Computed values

With G0W0@HSE06, we obtain for CsK4BaMg8Ga8(NO)F48·2H2O (P1) (start: HSE06) a minimum direct energy gap E_g from HSE06-based G₀W₀ of 6.82 eV and a minimum direct gap minus fundamental gap (G0W0 on HSE06) of 0.00 eV.
With G0W0@HSE06, we obtain for Cs(N2O3)(NO3) (P1) a minimum direct energy gap E_g from HSE06-based G₀W₀ of 5.70 eV and a minimum direct gap minus fundamental gap (G0W0 on HSE06) of 0.00 eV.
With G0W0@HSE06, we obtain for Rb3SeS2 (Pbam) a minimum direct energy gap E_g from HSE06-based G₀W₀ of 3.72 eV and a minimum direct gap minus fundamental gap (G0W0 on HSE06) of 0.07 eV.
Calculations on B3NO6 (P1) (start: HSE06) with G0W0@HSE06 yield a minimum direct energy gap E_g from HSE06-based G₀W₀ of 5.82 eV and a minimum direct gap minus fundamental gap (G0W0 on HSE06) of 0.00 eV.
With G0W0@HSE06, we obtain for ordered In0.5Ga1.5O3 (Cm) a minimum direct energy gap E_g from HSE06-based G₀W₀ of 4.68 eV and a minimum direct gap minus fundamental gap (G0W0 on HSE06) of 0.32 eV. When In0.5Ga1.5O3 (alloy, monoclinic beta-Ga2O3 type (dominant), C2/m) is measured, the band gap is 4.55 eV (film).
With G0W0@HSE06, we obtain for Ag2HgZnBr4 (I-42m) a minimum direct energy gap E_g from HSE06-based G₀W₀ of 4.22 eV and a minimum direct gap minus fundamental gap (G0W0 on HSE06) of 1.19 eV.
With G0W0@HSE06, we obtain for F2Na15O18ReSn4 (P-1) a minimum direct energy gap E_g from HSE06-based G₀W₀ of 5.27 eV and a minimum direct gap minus fundamental gap (G0W0 on HSE06) of 0.01 eV.
Calculations on AsCsTe (I-4) (start: HSE06) with G0W0@HSE06 yield a minimum direct energy gap E_g from HSE06-based G₀W₀ of 2.97 eV and a minimum direct gap minus fundamental gap (G0W0 on HSE06) of 0.18 eV.
Calculations on B2S3 (I213) with G0W0@HSE06 yield a minimum direct energy gap E_g from HSE06-based G₀W₀ of 3.69 eV and a minimum direct gap minus fundamental gap (G0W0 on HSE06) of 0.60 eV.
Calculations on SiAs (Fd-3m) (start: HSE06) with G0W0@HSE06 yield a minimum direct energy gap E_g from HSE06-based G₀W₀ of 2.99 eV and a minimum direct gap minus fundamental gap (G0W0 on HSE06) of 0.03 eV. When SiAs (C2/m) is measured, the band gap is 1.45 eV (powder, diffuse reflectance).
With G0W0@HSE06, we obtain for Ag2HgZnF4 (I-42m) a minimum direct energy gap E_g from HSE06-based G₀W₀ of 4.15 eV and a minimum direct gap minus fundamental gap (G0W0 on HSE06) of 0.38 eV.
With G0W0@HSE06, we obtain for Mo6Se6Sr (P-6) (start: HSE06) a minimum direct energy gap E_g from HSE06-based G₀W₀ of 0.46 eV and a minimum direct gap minus fundamental gap (G0W0 on HSE06) of 0.06 eV.